DFT results

| crystal | space group | case | functional | remark | result | experiment |
|---|---|---|---|---|---|---|
| trigonal CsGaSbH | P3m1, no. 156 | - | r²SCAN | doubtful: two programs disagree under PBEsol | static dielectric constant ε0 11 | - |
| monoclinic Sc₄Si₃GeO₁₄ | Pm, no. 6 | - | LDA | - | computed smallest direct gap 4.541 eV | - |
| tetragonal SrMgGa₂Al | I4̄m2, no. 119 | - | PBEsol | without LO-TO splitting | highest Γ-point phonon frequency 267 cm-1 | - |
| wurtzite SiGe | - | shear strain of +2.4% between the [112̄0] and [0001] directions | r²SCAN | without LO-TO splitting | highest Γ-point phonon frequency 413 cm-1 | Si0.5Ge0.5 (diamond-type random alloy, Fd-3m): highest zone-centre phonon 490 cm⁻¹ (film, 300 K, Raman scattering) |
| tetragonal Ti₂Zn₂NiCuAl₂ | P4̄m2, no. 115 | - | PBEsol | - | average volume per atom 14 Å³/atom | - |
| D022 TaAl3 | I4/mmm | - | HSE06 | - | average volume per atom 16 Å³/atom | volume 15.75 Å³/atom (293 K, diffraction) |
| GaBNP | P3m1 | - | HSE06 | - | average volume per atom 12 Å³/atom | - |
| tetragonal Sb₄GaNAs₄ | I4̄, no. 82 | - | PBEsol | - | minimum optical phonon frequency ω_min at the Γ point (imaginary modes negative) 46.90 cm-1 | - |
| Co2P2SeS | P21 | - | HSE06 | - | mixing enthalpy with respect to P213 CoPSe and P213 CoPS 14.79 meV per atom | - |
| cubic W₃Te | Pm3̄n, no. 223 | - | r²SCAN | - | computed bandgap energy 0.0 eV | - |
| rhombohedral Mg₅Sn₃Se₈ | R3̄m, no. 166 | - | sX-LDA | - | computed bandgap energy 0.4 eV | - |
| GaAl2As3 | P63mc | - | HSE06 | - | computed smallest direct gap 1.937 eV | - |